Simulation summary

According to ωB97X, GeSi2 (space group P-3m1) (at 1.5 gigapascals) has a calculated E_gap of 5.3 eV.

At the HSE06 level, SnMoS2Te2 (space group C2) shows a calculated E_gap of 1.3 eV.

According to MACE-MPA-0 (machine-learned potential), NbCsO3 (space group P4mm) has a mean atomic volume of 19 Å^3/atom. Experiment gives NbCsO3 (P21/c) a volume of 18.67 Å³/atom (diffraction).

At the GFN1-xTB (tight binding) level, V3MoC4 (space group Pmm2) shows a mean atomic volume of 11 Å^3/atom.

At the PBEsol level, DyRuSi3 (space group I4mm) shows a net spin moment of 1.0 Bohr magnetons per atom.

According to PBEsol, Ru3Mo (space group P6_3/mmc) (remark: without LO-TO splitting) has a maximum zone-center phonon frequency (no LO-TO splitting) of 239 1/cm.

At the HSE06 level, GaRuMg (space group Pmmm) (biaxial ε∥ = +0.8%, (100) plane) shows a calculated E_gap of 0.0 eV.

At the MACE-MPA-0 (machine-learned potential) level, MgCu2SiSe4 (space group Pmn21) (+2.4% uniaxial strain along [010]) shows a strain energy of 2.079 meV atom⁻¹ and a uniaxial stress σ (positive in tension) of 1.240 GPa.

At the r2SCAN level, ThCs2Br3Cl2I (space group Fmm2) shows a ⟨dNN⟩ for Cl of 2.662 Å.

At the vdW-DF3-opt2 level, TaHf2N3 (space group C2/m) shows a mean atomic volume of 11 Å^3/atom.

At the PBEsol level, AlHfSe (space group P4/nmm) shows a theoretical density of 8.360 g/cm³, an average nearest-neighbor distance of 2.688 Å, a unit cell dimension a of 3.652 Å, a length of lattice vector c of 8.471 Å and an average distance from the Hf site to its 9 nearest neighbors of 2.856 Å.

At the vdW-DF3-opt1 level, Al4Cu2Rh (space group Cmmm) shows a near-Fermi-level density of states (DOS, window half-width ≈ 0.2 eV) of 0.241 states/eV per atom.

According to SevenNet-0+D3(BJ) (machine-learned potential), Zr2S4Br3Cl (space group P1) (remark: without LO-TO splitting) has a maximum zone-center phonon frequency (no LO-TO splitting) of 538 1/cm.

According to PET-OMat-S (machine-learned potential), Hg4SSe2Te (space group R3m) has a frequency of the lowest Γ-point optical mode (negative values denote imaginary frequencies) of 16.80 1/cm.

According to SOGGA, Li2LaPd2 (space group Fmmm) has a mean atomic volume of 19 Å^3/atom.

According to PBEsol+DMFT, Pd5MnP (space group P4/mmm) (in the MnNi5P lattice) has a largest lasting magnetic moment of any d shell in the paramagnetic regime of 3.709 μB and a largest unscreened (instantaneous) d-shell local moment of 3.835 μB.

At the rSCAN level, ScInN2 (space group R3m) (-1% biaxial strain in the (0001) plane) shows a calculated minimum vertical band gap of 1.703 eV.

At the PBEsol level, BiInTl3Ba4As3 (space group Cm) shows a theoretical density of 6.946 g/cm³, an average nearest-neighbor distance of 3.036 Å, a unit cell dimension a of 23.13 Å, a b of 4.653 Å, a length of lattice vector c of 8.103 Å and a conventional unit-cell parameter β of 110.3 degrees.

According to r2SCANh, B3As2Sb (space group Imm2) (biaxial ε∥ = +1.2%, (010) plane) has a calculated minimum vertical band gap of 2.090 eV.

According to r2SCAN, CuZnPt2Ba4Sb4 (space group Imm2) (-3% axial strain along [001] at fixed cross-section) has a near-Fermi-level density of states (DOS, window half-width ≈ 0.4 eV) of 0.232 states/eV per atom, a strain energy of 10.22 meV atom⁻¹ and a uniaxial stress σ (positive in tension) of -3.757 GPa.

At the EAM (force field) level, Al7Ag (space group Cmmm) (remark: without LO-TO splitting) shows a maximum zone-center phonon frequency (no LO-TO splitting) of 297 1/cm.

According to optPBE-vdW, GaNbO4 (space group I-4) has a CBM effective mass of 1.53 m_e.

At the PBEsol level, CaGeP2O8 (space group C2/m) shows a shear modulus (VRH average) of 61.50 GPa, an isotropic Young's modulus in the Voigt–Reuss–Hill (VRH) scheme of 149.1 GPa, a Poisson's ratio (Voigt–Reuss–Hill average) of 0.212, a vL (polycrystal) of 6.817 km s⁻¹ and an isotropic aggregate VS of 4.120 km s⁻¹.

According to HSEsol+SOC, RuLuNaH6 (space group F-43m) has a calculated minimum vertical band gap of 3.934 eV.

According to BLYP, BaPdO3 (space group P63mc) (-1.2% uniaxial strain along [11-20]) has a strain energy of 0.692 meV atom⁻¹ and a uniaxial stress σ (positive in tension) of -1.117 GPa.

At the SevenNet-l3i5 (machine-learned potential) level, Mo2NbIr (space group P42/mmc) shows a mean atomic volume of 16 Å^3/atom.

According to LDA, H2HgF4 (space group C2/m) has a calculated minimum vertical band gap of 2.757 eV.

According to PBEsol+DMFT, karelianite (V2O3) (+2.4% strain applied along the [0001] axis) has a calculated E_gap of 0.0 eV. Experiment gives unstrained V2O3 (phase not stated) a band gap of 0.6 eV (approximate, insulating phase below about 150 K).

At the HSE06 level, PdNb6Mo (space group I4/mmm) shows a near-Fermi-level density of states (DOS, window half-width ≈ 0.2 eV) of 0.560 states/eV per atom, a shear modulus (VRH average) of 68.61 GPa, an isotropic Young's modulus in the Voigt–Reuss–Hill (VRH) scheme of 185.0 GPa, an elastic constant C11 of 301.6 GPa, an elastic constant C12 of 170.8 GPa and an elastic constant C13 of 150.0 GPa.

According to TM, HgPdHf4 (space group P4/mmm) has a formation energy of -0.3 eV/atom.

According to LDA, 1T-PdSe2 (space group P-3m1) (-1% strain applied along the [0001] axis) has a frequency of the lowest Γ-point optical mode (negative values denote imaginary frequencies) of 115.7 1/cm.

At the r2SCAN+SOC level, InSr2KBr6 (space group R3) shows a mean atomic volume of 39 Å^3/atom.